Simulation summary

TASK run on KBrF6 in R-3m, no. 166 finished: calculated maximum gap around the Fermi energy = 4.769 eV, calculated HOMO-LUMO gap = 4.769 eV
DFT-r2SCAN run on zinc-blende HgTe, arsenic dopant on a mercury site, 1-in-16 replacement finished: calculated maximum gap around the Fermi energy = 0.344 eV, calculated HOMO-LUMO gap = 0.000 eV; vs experiment: undoped HgTe (F-43m): band gap = 0.0 eV (300 K)
DD-r²SCANH+SOC run on wurtzite-stannite Cu2CdGeS4 in Pmn21 (remark: doubtful: differences from other cells or methods may come from unequal k-meshes, smearings or other settings) finished: calculated maximum gap around the Fermi energy = 1.778 eV, calculated HOMO-LUMO gap = 1.778 eV; vs experiment: band gap = 2.0 eV (wurtz-stannite, 300 K, average or recommended value)
DFT-HSE06 run on TaVRuAl in F-43m, no. 216, neutral antisite vanadium on the ruthenium sublattice, supercell size: 32 atoms (remark: doubtful) finished: calculated maximum gap around the Fermi energy = 0.771 eV, calculated HOMO-LUMO gap = 0.771 eV, total spin moment per cell = 21 μB, maximum spin magnetic moment on a single atom = 2.433 μB
DFT-HSE06 run on stannite-type Cu2CdGeTe4, lutetium dopant on a cadmium site, 1-in-4 replacement finished: calculated maximum gap around the Fermi energy = 0.393 eV, calculated HOMO-LUMO gap = 0.000 eV
HSE06@PBE run on Zn2SiO4-II finished: calculated maximum gap around the Fermi energy = 4.718 eV, calculated HOMO-LUMO gap = 4.718 eV; vs experiment: Zn2SiO4 (willemite, R-3): band gap = 5.4 eV
DFT-HSE06 run on Cu2Te2O5Cl2 in P-4, no. 81, sulfur dopant on a chlorine site, dopant: S, 25% (remark: not the ground state; doubtful) finished: calculated maximum gap around the Fermi energy = 1.406 eV
B3LYP run on ordered AlP0.4Sb0.6 in Imm2, no. 44, neutral antimony vacancy (site 2 of 2), supercell size: 30 atoms (remark: doubtful: the run may have ended in a false, metastable or unconverged electronic or spin state) finished: calculated maximum gap around the Fermi energy = 0.817 eV, calculated HOMO-LUMO gap = 0.000 eV, total spin moment per cell = 0.500 μB, maximum spin magnetic moment on a single atom = 0.069 μB
DFT-HSE06 run on InGa4AlSb6 in P2, neutral Sb vacancy (next to 4 Ga), 24-atom cell (remark: doubtful) finished: calculated maximum gap around the Fermi energy = 0.460 eV, total spin moment per cell = 0.250 μB, maximum spin magnetic moment on a single atom = 0.023 μB
HSE06+D3(BJ) run on ordered Zr0.5Ti0.5S2 in C2/m, no. 12, arsenic dopant on a sulfur site (next to 2 Ti and 1 Zr), 1-in-24 replacement finished: calculated maximum gap around the Fermi energy = 0.453 eV, calculated HOMO-LUMO gap = 0.000 eV
r²SCAN+rVV10 run on MgCoCrS4 in Imma, Al substituting for Cr, 1 in 4 finished: calculated maximum gap around the Fermi energy = 1.030 eV, calculated HOMO-LUMO gap = 1.030 eV
DFT-r2SCAN run on wurtzite GaAs in P63mc, no. 186, chlorine dopant on an arsenic site, 1-in-24 replacement finished: calculated maximum gap around the Fermi energy = 0.818 eV, calculated HOMO-LUMO gap = 0.000 eV; vs experiment: undoped GaAs (zincblende, F-43m): band gap = 1.43 eV
r²SCAN+D3(BJ)-ATM run on Ga3Al2N4P in Cm, Hg substituting for Al (site 1 of 2), 1 in 6 finished: calculated maximum gap around the Fermi energy = 0.212 eV, calculated HOMO-LUMO gap = 0.000 eV
DFT-PBEsol run on BaGd2PdO5 in P4/mbm, no. 127, calcium dopant on a barium site, 1-in-4 replacement finished: calculated maximum gap around the Fermi energy = 2.223 eV, calculated HOMO-LUMO gap = 2.223 eV
DFT-HSE06 run on K2NiBr5 in I4mm, no. 107, neutral native potassium interstitial, supercell size: 32 atoms finished: calculated maximum gap around the Fermi energy = 0.998 eV, total spin moment per cell = 5 μB
DFT-r2SCAN run on HfSn2S2Se4, 2D slab finished: calculated maximum gap around the Fermi energy = 0.688 eV, calculated HOMO-LUMO gap = 0.688 eV
TM run on In2Ga3Al3N8 in R3m, no. 160, carbon dopant on a nitrogen site (site 1 of 8), dopant: C, 3.12% finished: calculated maximum gap around the Fermi energy = 0.998 eV, calculated HOMO-LUMO gap = 0.000 eV
r²SCAN+D3(BJ)-ATM run on Sc5CuS8 in F-43m, no. 216 finished: calculated maximum gap around the Fermi energy = 1.226 eV, calculated HOMO-LUMO gap = 1.226 eV
DFT-HSE06 run on Ag2CdSiS4 in Pmn21, no. 31, chromium dopant on a cadmium site, 1-in-4 replacement finished: calculated maximum gap around the Fermi energy = 2.004 eV, calculated HOMO-LUMO gap = 2.004 eV, total spin moment per cell = 4 μB, maximum spin magnetic moment on a single atom = 3.540 μB; vs experiment: undoped Ag2CdSiS4 (Pmn21): band gap = 2.56 eV (powder, diffuse reflectance)
MN15 run on Lu2GeSiO7 in Cm, no. 8 finished: calculated maximum gap around the Fermi energy = 7.404 eV, calculated HOMO-LUMO gap = 7.404 eV
M06-2X run on scheelite-type YVO4 in I41/a, Cu substituting for V, 1 in 4 (remark: doubtful) finished: calculated maximum gap around the Fermi energy = 2.763 eV; vs experiment: YVO4 (I41/amd): optical gap = 3.78 eV (at an unstated temperature, by optical absorption, on a single crystal)
DFT-r2SCAN run on AsP5, 2D slab finished: calculated maximum gap around the Fermi energy = 1.182 eV, calculated HOMO-LUMO gap = 1.182 eV
DFT-HSE06 run on Rb2CoSe2 in Ibam, no. 72, iron dopant on a cobalt site, 1-in-6 replacement (remark: not the ground state) finished: calculated maximum gap around the Fermi energy = 2.365 eV, calculated HOMO-LUMO gap = 2.365 eV, total spin moment per cell = 19 μB, maximum spin magnetic moment on a single atom = 3.630 μB
DFT-HSE06 run on Cu2SO5 in C2/m, Bi substituting for Cu (4-fold site), 25% Bi (remark: doubtful) finished: calculated maximum gap around the Fermi energy = 1.668 eV
DFT-HSE06 run on CdZn2Te3 in Cm finished: calculated maximum gap around the Fermi energy = 1.893 eV, calculated HOMO-LUMO gap = 1.893 eV
HSE06+SOC run on chalcopyrite ZnSnP2, nickel dopant on a tin site, 1-in-10 replacement finished: calculated maximum gap around the Fermi energy = 0.522 eV, total spin moment per cell = 2.004 μB, maximum spin magnetic moment on a single atom = 1.032 μB, magnitude of the largest atomic orbital magnetic moment = 0.144 μB; vs experiment: undoped ZnSnP2 (chalcopyrite, I-42d): band gap = 1.45 eV
r²SCAN+rVV10 run on M-YTaO4, carbon dopant on an oxygen site (3-fold site), dopant: C, 12.5% finished: calculated maximum gap around the Fermi energy = 1.257 eV, calculated HOMO-LUMO gap = 1.257 eV; vs experiment: undoped YTaO4 (C2/c): optical gap = 5.0 eV (single crystal, absorption edge from Tauc plots of polarized transmittance)
DFT-HSE06 run on Tl2SnF2Cl4 in C2/m, no. 12 finished: calculated maximum gap around the Fermi energy = 4.037 eV, calculated HOMO-LUMO gap = 4.037 eV
DFT-HSE06 run on AlIn8As9 in Cm, middle pair finished: calculated maximum gap around the Fermi energy = 0.661 eV, calculated HOMO-LUMO gap = 0.661 eV, pair binding energy (negative = bound) = -0.052 eV
WC run on LuOBr, tellurium dopant on a bromine site in a sheet, dopant: Te, 25% (remark: doubtful) finished: calculated maximum gap around the Fermi energy = 0.953 eV
mTASK run on In3Al2N3P2 in Cm, no. 8 finished: calculated maximum gap around the Fermi energy = 0.625 eV, calculated HOMO-LUMO gap = 0.625 eV
DFT-HSE06 run on In6GaN7 in R-3, no. 148, yttrium dopant on an indium site, 1-in-12 replacement finished: calculated maximum gap around the Fermi energy = 1.380 eV, calculated HOMO-LUMO gap = 1.380 eV